Computed values

orthorhombic ordered Hf$_{0.5}$Ti$_{0.5}$GeSi (F222) / PBE / enthalpy of formation -0.44 eV/atom
tetragonal ordered In$_{0.8}$Al$_{0.2}$Sb (I$\bar{4}$) / r2SCAN (remark: doubtful: it includes the strain energy of another functional's geometry) / enthalpy of formation -0.25 eV/atom
wurtzite AlAs (P63mc) / PBEsol / enthalpy of formation -0.43 eV/atom [experimental value: AlAs (F-43m): formation enthalpy = -28 kcal/mol, or -0.607 eV/atom]
VCoSi (F-43m) / r2SCAN / enthalpy of formation -0.54 eV/atom
AuCu2 (P-3m1) / PET-OMat-S (machine-learned potential) / enthalpy of formation 0.04 eV/atom
tetragonal Ba$_2$ZrRuO$_6$ (P4/mmm) / MACE-MPA-0 (machine-learned potential) / enthalpy of formation -2.63 eV/atom
monoclinic Ca$_3$Ag$_2$AuPSb$_2$ (Pm) / PET-OMat-S (machine-learned potential) / enthalpy of formation -0.72 eV/atom
hexagonal LaAu$_3$ (P6$_3$/mmc) / PET-MAD-S 1.6 (machine-learned potential) / enthalpy of formation -0.69 eV/atom
tetragonal ordered AgAl$_{0.5}$Ga$_{0.5}$Te$_2$ (I$\bar{4}$) / PBEsol / enthalpy of formation -0.26 eV/atom
rhombohedral IrPd (R$\bar{3}$m) / PET-OMat-S (machine-learned potential) / enthalpy of formation 0.11 eV/atom
AlInPAs (Pm) / SCAN (remark: doubtful: it includes the strain energy of another functional's geometry) / enthalpy of formation -0.50 eV/atom
WMoB4 (R3m) / revPBE (remark: doubtful: it includes the strain energy of another functional's geometry) / enthalpy of formation -0.37 eV/atom
ilmenite-type ZnGeO$_3$ / PBE+D3(BJ) (remark: doubtful: it includes the strain energy of another functional's geometry) / enthalpy of formation -1.62 eV/atom
CdHg2Zn3Se3Te3 (P31m) / revPBE / enthalpy of formation -0.41 eV/atom
tetragonal Sc$_2$GaN$_3$ (I4/mmm) / PBEsol / enthalpy of formation -1.41 eV/atom
monoclinic ordered Sn$_{0.5}$Ge$_{0.5}$S$_2$ (P2/m) / PBE+D3(BJ) / enthalpy of formation -0.44 eV/atom
BaReO3 (P63/mmc) / PBEsol / enthalpy of formation -1.98 eV/atom
trigonal SiS$_2$ (P3$_2$21) / r2SCAN (remark: doubtful: it includes the strain energy of another functional's geometry) / enthalpy of formation -0.63 eV/atom [experimental value: SiS2 (Ibam): formation enthalpy = -250 kJ/mol, or -0.88 eV/atom (298 K, thermochemical tables)]
TaNbO5 (C2/m) / PBEsol / enthalpy of formation -2.78 eV/atom
tetragonal ordered AlSb$_{0.5}$As$_{0.25}$P$_{0.25}$ (P$\bar{4}$2m) / PET-OMat-S (machine-learned potential) / enthalpy of formation -0.30 eV/atom
orthorhombic ordered W$_{0.5}$Mo$_{0.5}$SeTe (Pmn2$_1$), sheet, 1 monolayer / r²SCAN+rVV10 (remark: doubtful: it includes the strain energy of another functional's geometry) / enthalpy of formation -0.32 eV/atom
rhombohedral Mo$_2$N (R$\bar{3}$m) / PBE / enthalpy of formation -0.26 eV/atom [experimental value: Mo2N (phase not stated): formation enthalpy = -19.5 kcal/mol, or -0.282 eV/atom (298.15 K, combustion calorimetry)]
cubic Ca$_3$ZnF$_8$ (Pm$\bar{3}$m) / SevenNet-0 (machine-learned potential) / enthalpy of formation -3.45 eV/atom
rhombohedral GeSb$_2$Se$_2$Te$_2$ (R3m) / LAK (remark: doubtful: it includes the strain energy of another functional's geometry) / enthalpy of formation -0.02 eV/atom